Simulation summary

According to HISS+SOC, ordered AgGaS$_{0.5}$Te$_{1.5}$ in C2, No. 5 has an average electron effective mass of 0.14 m_e. At the HSE06 level, ordered Mg$_{0.75}$Zn$_{0.25}$O in Pmm2, No. 25 (-1.5% (001) biaxial strain) shows a calculated bandgap of 3.61 eV. At the B1WC level, HfNH in F-43m, No. 216 shows a calculated lowest direct bandgap of 3.236 eV. At the HSE06 level, Ba$_{2}$SeH$_{2}$ in I4/mmm, No. 139 shows an E$_{form}$ of -1.22 eV atom⁻¹. At the PBEsol level, copper nitride (Cu$_{3}$N) in P6$_{3}$22, No. 182 (remark: without LO-TO splitting) shows an ω$_{max}$(Γ) of 523 cm^-1. As measured, Cu3N (cubic anti-ReO3, Pm-3m) has a highest zone-centre phonon of 629.1 cm⁻¹ (film, FTIR reflectivity and transmissivity). At the PBEsol level, ordered Cd$_{0.2}$Hg$_{0.2}$Zn$_{0.6}$Se in Imm2, No. 44 shows a lowest ω$_{opt}$(Γ) (< 0 if imaginary) of 26.06 cm^-1, a direction-averaged lattice contribution to the thermal conductivity at 300 K of 2.437 W/(m K) and a mean κ$_{lat}$ of the monoisotopic crystal at T = 300 K of 2.474 W/(m K). At the HSE06 level, Pb$_{6}$SnS$_{7}$ in R-3m, No. 166 shows a calculated bandgap of 0.65 eV. According to rVV10, As4S3O in P1 has a bulk modulus B of 25 GPa. According to PBEsol+DMFT, MnCuGa in P6$_{3}$/mmc, No. 194 ((11-20) in-plane biaxial strain of +2.4%, no out-of-plane cell relaxation) has a maximum PM-phase persistent d-shell moment of 3.426 Bohr magnetons and a largest instantaneous d-shell magnetic moment of 3.595 Bohr magnetons. At the PBEsol level, RbKBaSrCl6 in R3 shows an elastic stiffness constant C$_{33}$ of 20.56 GPa, an elastic stiffness constant C$_{44}$ of 8.18 GPa, a VRH Poisson's ratio of 0.352, a longitudinal sound velocity v$_{l}$ (polycrystalline) of 3.262 km/s, an isotropic aggregate V$_{S}$ of 1.559 km/s and a θ$_{D}$ from the mean sound velocity of 159.7 K. At the r2SCAN+D3(BJ)-ATM level, Cs2WO2F4 in C2/m shows a volume per atom of 18.8 Å³ per atom. At the PET-OMAD-S (machine-learned potential) level, rhombohedral aluminum carbide (uniaxial strain ε = -1.2% along [11-20]) shows a volume per atom of 11.4 Å³ per atom. Experiment gives unstrained Al4C3 (R-3m) a volume of 11.42 Å³/atom (diffraction). At the HSE06 level, LiAgO$_{2}$ in C2/c, No. 15 shows a lowest ω$_{opt}$(Γ) (< 0 if imaginary) of 108.3 cm^-1. At the SCAN+rVV10 level, Nb$_{3}$Ru in P4/mmm, No. 123 shows a volume per atom of 16.5 Å³ per atom. At the PET-MAD-S 1.6 (machine-learned potential) level, SnSb$_{2}$As in Pmm2, No. 25 (remark: doubtful: the cell and its end members may not have kept one structure) shows an alloy formation enthalpy from the Pmm2 parent compounds SnSb$_{3}$ and SnAs$_{3}$ of 6.930 meV per atom. At the r2SCAN+SOC level, In$_{4}$AlN$_{2}$As$_{3}$ in R3m, No. 160 (remark: doubtful: it includes the strain energy of another functional's geometry) shows an E$_{form}$ of -0.06 eV atom⁻¹.